First-principles data

At the PBE+U level, Mn2FeNbO6 [R3] shows a largest single-site spin moment (m_max) of 4.590 Bohr magnetons.
According to PBEsol, CoZnTe2 [P-4m2] (same cell size and shape as MnZnTe2) has a largest single-site spin moment (m_max) of 1.869 Bohr magnetons.
At the HSE06 level, CoBr2 [P-3m1] shows a largest single-site spin moment (m_max) of 2.643 Bohr magnetons. In the lab, it shows an ordered moment of 2.8 μB (hexagonal, for Co, neutron diffraction).
At the PBEsol+U level, a 2D sheet of CdMnCl4 shows a largest single-site spin moment (m_max) of 4.643 Bohr magnetons.
At the HSEsol level, AgCrS2 [R3m] (+1% biaxial strain in the (0001) plane) shows a largest single-site spin moment (m_max) of 2.797 Bohr magnetons. Experiment gives unstrained AgCrS2 (R3m) an ordered moment of 2.66 μB (for Cr, 1.5 K, neutron powder diffraction).
At the r2SCAN level, α′-NaV2O5 shows a largest single-site spin moment (m_max) of 0.582 Bohr magnetons.
At the HSEsol level, Tl2VCS [P-6m2] shows a largest single-site spin moment (m_max) of 1.163 Bohr magnetons.
According to PBE+U, Na2Li2V5O12 [P-3] has a largest single-site spin moment (m_max) of 1.730 Bohr magnetons.
At the r2SCAN level, FeCr2Ge2O8 [P21/c] shows a largest single-site spin moment (m_max) of 3.730 Bohr magnetons.
At the HSE06 level, ilmenite-type MnSnO3 shows a largest single-site spin moment (m_max) of 4.563 Bohr magnetons.
At the PBE+U level, EuPt2Bi2 [P4/nmm] shows a largest single-site spin moment (m_max) of 6.750 Bohr magnetons.
At the PBE level, Li2CdMn3O8 [R-3m] (-1.5% (11-20) biaxial strain) shows a largest single-site spin moment (m_max) of 2.459 Bohr magnetons, an energy relative to the unstrained structure of 2.923 meV per atom and an average in-plane stress (tensile positive) of -2.750 GPa.